DFT results

| Crystal | Symmetry | System | Functional | Remark | Result | experiment |
|---|---|---|---|---|---|---|
| MgTe | F-43m | I substituting for Te, 1 in 16 | GGA-PBE | - | calculated widest gap near the Fermi level 2.177 eV; calculated gap between filled and empty levels 0.000 eV | undoped MgTe (F-43m): band gap = 3.5 eV (quoted in the Experimental column of Table 1) |
| ZnCaF4 | C2/c | - | HSE | - | calculated widest gap near the Fermi level 7.700 eV; calculated gap between filled and empty levels 7.700 eV | - |
| BeBr2 (beryllium bromide) | Ibam | - | PBE+D3(BJ) | - | calculated widest gap near the Fermi level 5.316 eV; calculated gap between filled and empty levels 5.316 eV | - |
| In4AsP3 | P-43m | Sn substituting for As, 1 in 4 | mBJ | - | calculated widest gap near the Fermi level 0.877 eV; calculated gap between filled and empty levels 0.000 eV | - |
| PtTiGe | R3m | under -0.5% of biaxial strain in the (111) plane | HSE | - | calculated widest gap near the Fermi level 1.652 eV; calculated gap between filled and empty levels 1.652 eV | - |
| orthorhombic germanium monosulfide | - | - | LDA | - | calculated widest gap near the Fermi level 0.999 eV; calculated gap between filled and empty levels 0.999 eV | band gap = 1.65 eV (orthorhombic, direct) |
| L-antimony(III) oxyfluoride | Pnma | neutral O vacancy, 24-atom cell | PBE0@PBE | - | calculated widest gap near the Fermi level 2.981 eV; calculated gap between filled and empty levels 2.981 eV | - |
| Pb2SSe | Pmm2 | - | HSE06@PBE | - | calculated widest gap near the Fermi level 0.547 eV; calculated gap between filled and empty levels 0.547 eV | PbS0.5Se0.5 (alloy, Fm-3m): band gap = 0.33 eV (300 K) |
| AlGaIn2O6 | P-6m2 | neutral In vacancy, 30-atom cell | HSE03 | - | calculated widest gap near the Fermi level 2.520 eV; calculated gap between filled and empty levels 0.061 eV; net spin moment of the cell 3 μB; largest spin moment on one atom 0.355 μB | - |
| Al4GaInN6 | P3m1 | O-for-N substitution (site 4 of 6), 1 in 18 | PBEsol+D3(BJ) | - | calculated widest gap near the Fermi level 1.037 eV; calculated gap between filled and empty levels 0.000 eV | - |
| CdK2Se2O6 | R-3m | Al-for-Se substitution, 1 in 8 | GGA-PBEsol | - | calculated widest gap near the Fermi level 3.501 eV; calculated gap between filled and empty levels 0.069 eV | undoped CdK2Se2O6 (R-3m): band gap = 4.77 eV (powder, UV-vis diffuse reflectance) |
| Cd6TeS3Se2 | Cm | neutral Se vacancy (site 1 of 2), 36-atom cell | GGA-PBE | - | calculated widest gap near the Fermi level 0.986 eV; calculated gap between filled and empty levels 0.986 eV | - |
| Li3PS4 | I-42m | neutral Li vacancy (site 2 of 2), 32-atom cell | r²SCAN | - | calculated widest gap near the Fermi level 3.166 eV; calculated gap between filled and empty levels 0.000 eV | - |
| WMoO6 | P4/n | - | GGA-PBE | - | calculated widest gap near the Fermi level 0.546 eV; calculated gap between filled and empty levels 0.546 eV | - |
| In2Ga2SSe3 | P3m1 | neutral S-on-Se antisite (site 1 of 3), under -0.5% of biaxial strain in the (0001) plane, 32-atom cell | HSEsol | - | calculated widest gap near the Fermi level 1.317 eV; calculated gap between filled and empty levels 1.317 eV | - |
| AlGa2InP4 | Amm2 | - | HSE | - | calculated widest gap near the Fermi level 1.908 eV; calculated gap between filled and empty levels 1.908 eV | - |
| AlFe2BiO6 | R3 | Ti-for-Bi substitution, 1 in 4 | GGA-PBE | - | calculated widest gap near the Fermi level 0.520 eV; calculated gap between filled and empty levels 0.000 eV | - |
| GaAlN2 | Pmc21 | - | HSE06@PBE | - | calculated widest gap near the Fermi level 4.132 eV; calculated gap between filled and empty levels 4.132 eV | - |
| Al3GaPAs3 | R3m | In-for-Ga substitution, 1 in 4 | HSE06@PBE | - | calculated widest gap near the Fermi level 1.917 eV; calculated gap between filled and empty levels 1.917 eV | - |
| SnPt2S6 | P-3m1 | neutral S vacancy (site 3 of 3), 36-atom cell | r2SCAN+D3(BJ)-ATM | doubtful: it relaxed to a cell whose proportions differ from the given one's by over 8% | calculated widest gap near the Fermi level 0.418 eV; calculated gap between filled and empty levels 0.418 eV | - |
| Zn5MgO6 | R3 | - | PW91 | - | calculated widest gap near the Fermi level 1.359 eV; calculated gap between filled and empty levels 1.359 eV | - |
| cubic barium zirconate | - | - | HSE | - | calculated widest gap near the Fermi level 4.484 eV; calculated gap between filled and empty levels 4.484 eV | band gap = 5.0 eV (perovskite, powder, optical spectroscopy) |
| Mg2AsI | R3m | neutral Mg vacancy (4-fold site), 28-atom cell | GGA-PBE | doubtful: the moment doesn't fit the electron count, so bands are partly filled on this k-mesh | calculated widest gap near the Fermi level 0.704 eV; calculated gap between filled and empty levels 0.000 eV | - |
| GeSi9 | R3m | - | GGA-PBEsol | - | calculated widest gap near the Fermi level 0.421 eV; calculated gap between filled and empty levels 0.421 eV | - |